DFT results

crystal  space group  case  functional  remark  result  expt.
Hg3NBr3  Pm  keeping the Hg3NI3 lattice  HISS+SOC  -  theoretical band gap 1.84 eV  -
Ag2CO3  P21/m  -  BEEF-vdW  -  theoretical band gap 0.61 eV  optical gap = 2.36 eV (from a Tauc plot for an indirect gap, at an unstated temperature, by diffuse reflectance, on a powder)
Zn4Se3Te  Cm  -  DFT-LDA  -  V/N 23.2 Å³ per atom  -
K2HfF4BrCl  Cm  -  GGA-PBEsol  doubtful: the cell and its end members may not have kept one structure  formation energy referenced to the C2/m phases of K2HfF4Cl2 and K2HfF4Br2 3.069 meV per atom  -
K3VO4  Imm2  -  SG4  -  CBM effective mass 0.71 m_e  -
Ca4PCl5  C2/m  -  PET-OMat-S (machine-learned potential)  -  bulk modulus 22 GPa  -
CuSnTe2  R-3m  -  HSE  doubtful: it includes the strain energy of another functional's geometry  E_f -0.16 eV per atom  -
ZrSeTe  P-3m1  -  DFT-LDA  -  mean density of states in a window of roughly ±0.2 eV centred on EF 0.283 states/eV per atom  -